Simulation summary

At the PBE level, a (100)-oriented surface of ordered Sn0.5Si0.5O2 in No. 113 (slab thickness = 9.1 Å) shows a calculated energy gap of 1.84 eV.
According to PBEsol, ordered Hg0.5Zn0.5Se in No. 160 (biaxial ε_∥ = -1% in (0001) ∥ {111}_cubic) has a lattice parameter a of 4.108 Å and a c lattice constant of 20.73 Å.
At the PBE+D3(BJ) level, a (11-20)-oriented surface of CGeSi2 in No. 156 (slab thickness = 3.4 Å) (remark: doubtful: it includes the strain energy of another functional's geometry) shows a surface energy per unit area of 0.59 J/m².
According to PBE, a (110)-oriented surface of L21 AlNbRu2 (slab thickness = 6.6 Å) has a D(E) averaged from about 0.2 eV below to about 0.2 eV above E_F of 0.805 states/eV per atom.
According to PBE, a (110)-oriented surface of Ag2AlMg in No. 225 (slab thickness = 4.6 Å) has a workfunction of 4.08 eV.
At the PBE level, Fe3Ni5 in No. 38 shows a calculated energy gap of 0.00 eV.
At the AM05 level, BiLa2 in No. 139 shows an average volume per atom of 33.5 Å^3/atom.
According to LAK, substitutional B on the C site in CInZr2 MAX phase (1 out of 8) (remark: doubtful: it includes the strain energy of another functional's geometry) has a ΔE_sub of 1.06 eV.
At the r²SCAN level, a sheet of Ge2BiSb3Te8 in Pm (1 layer) (remark: doubtful) shows an EA of 4.71 eV.
At the MACE-MPA-0 (machine-learned potential) level, a neutral O vacancy in cubic SrTiO3 in Pm-3m (40-atom cell, from the pure elements) shows a defect formation enthalpy ΔH_f of 4.84 eV.
At the PBE level, a (110)-oriented surface of zinc blende Si0.5Ge0.5 (hydrogen-terminated film, 9.9 Å thick) shows a VBM depth below vacuum of 4.55 eV.
According to PET-OMAD-S (machine-learned potential), rutile zinc difluoride in No. 136 has an average volume per atom of 11.6 Å^3/atom. In experiments on ZnF2 (P42/mnm), the volume is 11.55 Å³/atom (diffraction).
According to PBE+D3(BJ), a 2D slab of BiSbSe2Te (remark: doubtful: it includes the strain energy of another functional's geometry) has an E_form of -0.19 eV/atom.
According to PBE, a neutral vacancy on the K sublattice in potassium chloride (simulation box of 32 atoms) (remark: doubtful) has a net spin magnetisation per cell of 0.997 μ_B.
According to PBEsol, a neutral Al-on-In antisite in InAl3O6 in R3 (40-atom cell, from the pure elements) has a defect formation enthalpy ΔH_f of -3.55 eV.
At the PET-MAD-S 1.6 (machine-learned potential) level, HfN3TiZr in No. 44 shows an E_form of -1.94 eV/atom.
At the r²SCAN level, A15 triniobium aluminide shows an E_form of -0.23 eV/atom. When Nb3Al (Pm-3n) is measured, the formation enthalpy is -77 kJ/mol (powder, 298 K, Knudsen effusion vapour pressure).
At the HSE06@PBE level, AlSb in F-43m shows a calculated largest gap near E_F of 1.789 eV and a calculated energy gap between occupied and unoccupied states of 1.789 eV. In experiments on AlSb (F-43m), the band gap is 1.58 eV (sphalerite, 300 K, indirect).
According to r²SCAN+D3(BJ), the (10-10) surface of wurtzite MgSe in P63mc (7.3 Å film) has a VBM depth below vacuum of 6.60 eV.
At the WC level, NiAs-type chromium monotelluride shows a total magnetic moment per atom of 1.96 Bohr magnetons per atom. Experimentally, it has a saturation moment per atom of 1.2 μB.
According to PBE, Cd3GaInO8Sn in No. 8 (remark: doubtful: it includes the strain energy of another functional's geometry) has an E_form of -1.34 eV/atom.
According to PBEsol, Co6Fe4MnNi4Pd in No. 69 has an average volume per atom of 11.0 Å^3/atom.
According to PBE, neutral H in an interstitial position in GeSeSnTe in No. 160 (28-atom simulation cell, with respect to the elemental phases) (remark: doubtful) has a defect formation enthalpy ΔH_f of 1.22 eV.
According to PBE, Cu substituting for Zn (site 1 of 2) in Mg2Zn3O5 in R-3m (16.7% Cu) has a calculated largest gap near E_F of 0.321 eV and a calculated energy gap between occupied and unoccupied states of 0.321 eV. Experiment gives Zn0.6Mg0.4O (alloy, wurtzite, P63mc) an optical gap of 4.35 eV (film, 298 K, approximate, excitonic absorption edge, barrier layers, optical transmittance).